| Crystal | Space group | System | Theory | Atomic volume [A^3/atom] | expt. |
|---|---|---|---|---|---|
| bismuth oxysulphide | Pnnm | at a pressure of 12 GPa | PET-OMAD-S+D3(BJ) (machine-learned potential) | 15.3 | - |
| BIn2LaRu2 | P4/mmm | - | HSE06 hybrid DFT | 18.5 | - |
| Cu4TiTe4 | I-42m | - | r2SCAN+SOC | 23.8 | - |
| TaN | P63/mmc | - | HSE06 hybrid DFT | 10.5 | volume = 9.89 Å³/atom (diffraction) |
| BaGa6 | P4/mmm | - | r2SCAN+SOC | 22.2 | - |
| Ti3Fe3Ir3In2Ga | Imm2 | - | r2SCAN meta-GGA | 14.2 | - |
| Au3Ni | I4/mmm | - | EAM (force field) | 15.6 | - |
| AuBrCl | P2_1/m | - | vdW-DF3-opt2 | 26.9 | - |
| HfAuAl | F-43m | - | r2SCAN meta-GGA | 20.2 | - |
| As4BeGeMnSi | I-4 | - | DFT (PBEsol) | 20.7 | - |
| CdSnZn2Te4 | I-4 | - | vdW-DF2 | 38.3 | - |
| Ca2F6Hg | Immm | under biaxial strain of -2.4% in the (001) plane | DFT (PBEsol) | 13.3 | - |